Computed values

According to MVS, a Mn$_{Ti}$ center in hexagonal Al$_{2}$Ti (No. 194) (1 in every 12 substituted) has a density of states within about 0.4 eV of the Fermi level of 0.396 states/eV per atom, a spin polarisation near the Fermi level of 3.32 %, a net spin moment of the cell of 2.218 μB and a largest spin moment on one atom of 3.909 μB.

According to r2SCAN, a neutral Cr vacancy in CuCoCr4S8 (F-43m) (28-atom cell) has a density of states within about 0.4 eV of the Fermi level of 0.344 states/eV per atom, a spin polarisation near the Fermi level of 69.85 %, a net spin moment of the cell of 22 μB and a largest spin moment on one atom of 2.873 μB.

According to r2SCAN+rVV10, a neutral Al vacancy in PtNi3Al4 (I4/mmm) (32-atom cell) has a density of states within about 0.4 eV of the Fermi level of 0.452 states/eV per atom.

According to PBEsol, a Pt$_{Al}$ center (site 4 of 5) in tetragonal Al$_{3}$Ti (No. 139) (8.33% Pt substitution) has a density of states within about 0.4 eV of the Fermi level of 0.521 states/eV per atom.

According to LDA, monoclinic As$_{4}$S$_{3}$Sc$_{8}$ (No. 12) has a density of states within about 0.4 eV of the Fermi level of 0.449 states/eV per atom.

At the HSE06 level, a neutral Ca$_{i}$ center in tetragonal AuBa$_{2}$Ca (No. 123) (supercell size: 32 atoms) shows a density of states within about 0.4 eV of the Fermi level of 0.845 states/eV per atom.

According to PBEsol, orthorhombic Cu$_{3}$Pd$_{4}$Pt (No. 51) has a density of states within about 0.4 eV of the Fermi level of 0.937 states/eV per atom.

At the r2SCAN level, hexagonal Ge$_{3}$Sc$_{10}$Te$_{3}$ (No. 189) shows a density of states within about 0.4 eV of the Fermi level of 0.747 states/eV per atom.

According to r2SCAN, a Sn$_{Fe}$ center in CsCl-type FeSi (1 in every 16 substituted) has a density of states within about 0.4 eV of the Fermi level of 0.399 states/eV per atom, a spin polarisation near the Fermi level of 36.31 %, a net spin moment of the cell of 1.931 μB and a largest spin moment on one atom of 0.860 μB.

At the PBEsol level, a Sn$_{In}$ center in trigonal CuInLa (No. 157) (1 in every 9 substituted) shows a density of states within about 0.4 eV of the Fermi level of 0.638 states/eV per atom.

At the PBEsol level, a Mo$_{V}$ center in A15 NiV$_{3}$ (1 in every 24 substituted) shows a density of states within about 0.4 eV of the Fermi level of 1.331 states/eV per atom.

At the PBEsol level, a Ni$_{Cu}$ center in tetragonal Cu$_{6}$GaO$_{8}$ (No. 139) (1 in every 12 substituted) shows a density of states within about 0.4 eV of the Fermi level of 0.441 states/eV per atom.

At the r2SCAN level, orthorhombic GaMgNiRu (No. 47) shows a density of states within about 0.4 eV of the Fermi level of 0.535 states/eV per atom.

At the r2SCAN+SOC level, an As$_{Ge}$ center in tetragonal GeNiPd (No. 129) (1 in every 8 substituted) shows a density of states within about 0.4 eV of the Fermi level of 0.307 states/eV per atom.

According to HISS, a Fe$_{Si}$ center in cubic Cr$_{3}$Si (No. 223) (25% Fe substitution) has a density of states within about 0.4 eV of the Fermi level of 0.349 states/eV per atom, a spin polarisation near the Fermi level of 12.27 %, a net spin moment of the cell of 6.384 μB and a largest spin moment on one atom of 3.160 μB.

According to r2SCAN, monoclinic AgPdV$_{2}$ (No. 12) has a density of states within about 0.4 eV of the Fermi level of 1.040 states/eV per atom, a shear modulus (Hill average) of 76.88 GPa, a Young's modulus (Hill average) of 202.6 GPa, a Poisson's ratio (Hill average) of 0.318, a longitudinal speed of sound in a polycrystal of 5.627 km/s and a transverse speed of sound in a polycrystal of 2.909 km/s.

At the PBEsol level, rhombohedral Ag$_{3}$Co$_{3}$Cu$_{2}$ (No. 160) shows a density of states within about 0.4 eV of the Fermi level of 0.725 states/eV per atom, a spin polarisation near the Fermi level of -57.67 % and a largest spin moment on one atom of 1.730 μB.

According to LDA, FeCo7Ni4 (Cm) has a density of states within about 0.4 eV of the Fermi level of 1.229 states/eV per atom, a spin polarisation near the Fermi level of -44.98 % and a largest spin moment on one atom of 2.457 μB.

According to r2SCAN, orthorhombic BiSTe$_{2}$Y$_{4}$ (No. 74) has a density of states within about 0.4 eV of the Fermi level of 0.468 states/eV per atom.

According to PBEsol, a neutral V$_{Si}$ center (site 4 of 4) in monoclinic Co$_{5}$Ni$_{3}$Si$_{4}$ (No. 6) (supercell size: 24 atoms) has a density of states within about 0.4 eV of the Fermi level of 0.982 states/eV per atom, a spin polarisation near the Fermi level of -18.06 %, a net spin moment of the cell of 4.153 μB and a largest spin moment on one atom of 0.797 μB.

According to MVS, tetragonal FePt$_{3}$ (No. 123) has a density of states within about 0.4 eV of the Fermi level of 0.744 states/eV per atom and a largest spin moment on one atom of 3.567 μB. Experiment gives FePt3 (Pm-3m) an ordered moment of 3.3 μB (for Fe, neutron diffraction).

At the r2SCAN level, a neutral V$_{Sr}$ center in orthorhombic BaGe$_{2}$Sr (No. 26) (supercell size: 32 atoms) shows a density of states within about 0.4 eV of the Fermi level of 0.319 states/eV per atom.

At the HSE12s level, trigonal In$_{3}$Pt$_{2}$ (No. 164) shows a density of states within about 0.4 eV of the Fermi level of 0.213 states/eV per atom.

At the r2SCAN+SOC level, ZrTaIr6 (P4/mmm) shows a density of states within about 0.4 eV of the Fermi level of 0.521 states/eV per atom.

At the HSE06 level, cubic CoSbZn (No. 216) shows a density of states within about 0.4 eV of the Fermi level of 0.514 states/eV per atom.

According to r2SCAN, a neutral V$_{Zn}$ center (8-fold site) in trigonal Sn$_{3}$Sr$_{2}$Zn$_{6}$ (No. 157) (supercell size: 33 atoms) has a density of states within about 0.4 eV of the Fermi level of 0.298 states/eV per atom.

According to PBEsol, a Zn$_{Cu}$ center in cubic Ca$_{3}$Cu$_{4}$Ga$_{4}$ (No. 217) (1 in every 16 substituted) has a density of states within about 0.4 eV of the Fermi level of 0.437 states/eV per atom.

According to LDA, a neutral V$_{Ru}$ center in tetragonal C$_{2}$MnRuY (No. 119) (supercell size: 25 atoms) has a density of states within about 0.4 eV of the Fermi level of 0.658 states/eV per atom and a largest spin moment on one atom of 0.002 μB.

At the r2SCAN level, monoclinic AuCa$_{2}$CdZn$_{4}$ (No. 6) shows a density of states within about 0.4 eV of the Fermi level of 0.493 states/eV per atom and an energy of mixing from CaAuZn2 and CaCdZn2 in the Cmcm structure of 15.31 meV/atom.

According to revTPSS, a Fe$_{Mn}$ center in Heusler MnRu$_{2}$Sb (1 in every 8 substituted) has a density of states within about 0.4 eV of the Fermi level of 0.528 states/eV per atom, a spin polarisation near the Fermi level of 83.66 %, a net spin moment of the cell of 33.06 μB and a largest spin moment on one atom of 3.544 μB.

At the vdW-DF-cx level, trigonal AuCuInSn$_{3}$ (No. 156) shows a density of states within about 0.4 eV of the Fermi level of 0.396 states/eV per atom.

According to PBEsol, a neutral V$_{Ni}$ center in rhombohedral Ba$_{2}$NiPt (No. 160) (supercell size: 28 atoms) has a density of states within about 0.4 eV of the Fermi level of 0.867 states/eV per atom, a net spin moment of the cell of 0.000 μB and a largest spin moment on one atom of 0.000 μB.